Simulation summary

In experiments on unstrained TiO2 (P42/mnm), the volume is 10.38 Å³/atom (diffraction). We ran DFT (PBEsol) on the titanium oxide TiO2 (space group #154) (+0.75% biaxial strain in the (0001) plane) and found that its V/N is 20 A^3/atom.